DFT results

C5H4P2O3Se2 [P-1] by r2SCAN+D3(BJ) -> calculated direct band gap 1.784 eV
orthorhombic BeZnSeTe [Pmm2], -1% (010) biaxial strain by PBEsol -> calculated direct band gap 1.306 eV
tetragonal Tl₃SeO₄F [I4/mcm], in the K₃SeO₄F lattice by HSE06@PBE -> calculated direct band gap 3.785 eV
rhombohedral LiScPb₂O₆ [R3] by vdW-DF -> calculated direct band gap 0.878 eV
tetragonal CdHfF₆ [P4/mmm] by r2SCAN (remark: doubtful: the gap is so narrow that the bands may be crossed or inverted) -> calculated direct band gap 2.018 eV
triclinic Zn₃CdGa₂N₂O₄ [P1], [100] axis strained uniaxially by +0.75% by HSE06 -> calculated direct band gap 2.166 eV
Pb5SSe4 [I4/m] by PBEsol (remark: doubtful: the gap is so narrow that the bands may be crossed or inverted) -> calculated direct band gap 0.113 eV
tetragonal SrMgPF [P4/nmm] by r2SCAN+rVV10 -> calculated direct band gap 2.144 eV
hexagonal SiP₂O₇ [P6₃/m], +2% (0001) biaxial strain by PBEsol -> calculated direct band gap 5.828 eV
K3Ag2AuAs2 [C2/m] by HSEsol -> calculated direct band gap 1.468 eV
Sc2P2Se3Te3 [Pm], at 4 GPa by GW (G0W0 from HSE06) (remark: doubtful) -> calculated direct band gap 0.449 eV
monoclinic BaAuN [C2/c] by HSE06 -> calculated direct band gap 0.718 eV
stannite Cu₂HgSiTe₄, [100] axis strained uniaxially by +1% by HSE06 -> calculated direct band gap 0.824 eV, strain energy 0.360 meV atom⁻¹, uniaxial stress (tension positive) 0.492 GPa
Ba4SbI5 [Immm], on the lattice of Ba4AsI5 by PBEsol -> calculated direct band gap 1.095 eV
SnSe [I4/m], at 3 GPa by r2SCAN -> calculated direct band gap 1.135 eV [lab value: SnSe (orthorhombic (GeS-type, Pnma)) at ambient pressure: smallest direct gap = 1.07 eV (single crystal, 20 K, photoreflectance)]
zircon-type ScVO₄ [I4₁/amd], [001] axis strained uniaxially by -2.4% by r2SCANh -> calculated direct band gap 4.040 eV, median energy of optical transitions 7.964 eV [lab value: unstrained ScVO4 (I41/amd): optical gap = 3.49 eV (77 K, lowest band of the luminescence excitation spectrum)]